DFT results

| Formula | Space group | Case | experimental value | Functional | Remark | Computed band gap [eV] |
|---|---|---|---|---|---|---|
| Al$_4$BaS$_4$Se$_4$Sr | C222 | at 4 GPa | - | DFT-r2SCAN | - | 3.74 |
| MgN$_3$O$_6$Rb | R3 | - | - | DFT-HSE06 | - | 4.66 |
| FHHgO | Pnma | - | - | DFT-HSE06 | - | 1.93 |
| N$_2$SbSe$_2$ | C2/m | - | - | HSE06+D3(BJ) | - | 0.00 |
| Ga4P3Sb | Amm2 | on the lattice of In4P3Sb | - | TASK | - | 0.00 |
| kesterite Cu$_2$Se$_4$SnZn | - | +3% shear, axes [110] and [001] | unstrained Cu2Se4SnZn (kesterite, I-4): band gap = 1.0 eV (approximate value) | DFT-HSE06 | - | 0.86 |
| TaSb2 | P4/nmm | on the lattice of HfSb2 | unstrained TaSb2 (C2/m): band gap = 0 eV (a metal, no gap) | DFT-HSE06 | - | 0.00 |
| BaO$_2$Ru$_2$S$_4$ | C2 | - | - | HSEsol | doubtful | 0.49 |